DFT results

According to PBEsol, triclinic CdZnZr₄N (P-1) has a volume per atom of 18 A^3/atom.
According to MACE-MPA-0 (machine-learned potential), monoclinic Hf₃CaSr₂O₉ (Pm) has a volume per atom of 14 A^3/atom.
At the HSE06 level, tetragonal AlPt₂Ti (P4/mmm) shows a volume per atom of 15 A^3/atom.
According to r2SCAN, orthorhombic niobium monophosphide (Pnma) has a volume per atom of 15 A^3/atom.
At the r2SCAN level, Ti2Pb3 (Fdd2) shows a volume per atom of 24 A^3/atom.
According to r2SCAN+D4, monoclinic C₆Cl₂N₂S₄ (P2₁/c) has a volume per atom of 17 A^3/atom. As measured, it has a volume of 16.90 Å³/atom (293 K, diffraction).
According to PBEsol, orthorhombic CuPd₂Ta (Fmmm) (remark: doubtful: it relaxed to a cell whose proportions differ from the given one's by over 8%) has a volume per atom of 14 A^3/atom.
According to r2SCAN, rhombohedral Hf₃Ge₂SiN₈ (R3m) has a volume per atom of 11 A^3/atom.
According to LDA, orthorhombic IrRuNb₂O₈ (Imm2) has a volume per atom of 11 A^3/atom.
At the r2SCAN level, tetragonal Au₄RhSc₅ (P4/mmm) shows a volume per atom of 19 A^3/atom.
At the PBEsol level, hexagonal InCuAg (P-6m2) (under 6 GPa) shows a volume per atom of 16 A^3/atom.
At the PBEsol level, Au3AlSbP (P21/m) shows a volume per atom of 19 A^3/atom.
According to r2SCAN+D3(BJ), orthorhombic chromium dichloride (Cmc2₁) (remark: not the ground state) has a volume per atom of 23 A^3/atom. Measurements on CrCl2 (Pnnm) find a volume of 22.88 Å³/atom (diffraction).
According to optB88-vdW, tetragonal Ga₂PAs (P-4m2) has a volume per atom of 23 A^3/atom.
According to r2SCAN, tetragonal Cr₂V₅Mn (I4/mmm) (remark: doubtful: a missing or small moment may come from starting with too little spin, or none) has a volume per atom of 12 A^3/atom.
According to HSEsol, tetragonal ZrGd₃O (P-4m2) has a volume per atom of 23 A^3/atom.